{"formula": "Co₃GeSi₄", "sg": "R3", "xc": "DFT (LDA)", "density of states within about 0.2 eV of the Fermi level [states/eV per atom]": 0.615}
{"formula": "SnNbS₄", "sg": "P2/m", "case": "[010] axis strained uniaxially by -2.25%", "xc": "PBE+D3(BJ)", "longest distance from S to its first shell of neighbours [Å]": 2.639, "mean transverse strain [%]": 0.514}
{"formula": "zinc rhodium oxide spinel", "xc": "DFT-PBEsol", "volume [Å³ per atom]": 11.0, "expt.": "volume = 11.12 Å³/atom (diffraction)"}
{"formula": "TlV₃O₇", "sg": "P2₁/m", "xc": "PBE+U", "largest spin moment on one atom [μB]": 1.100}
{"formula": "TiSi2TaC4", "sg": "P3m1", "case": "-1.5% uniaxial strain along [0001]", "xc": "DFT-PBE", "mean transverse strain [%]": 0.389}
{"formula": "indium sulfide (In₂S₃)", "case": "freestanding sheet", "xc": "HSEsol", "calculated smallest direct gap [eV]": 2.731}
{"formula": "Ba₂Si₃", "sg": "Imm2", "xc": "DFT-PBE", "density of states within about 0.2 eV of the Fermi level [states/eV per atom]": 0.574}
{"formula": "Ni₃CoSiGe₃", "sg": "Pm", "xc": "DFT-r2SCAN", "calculated band gap [eV]": 0.00}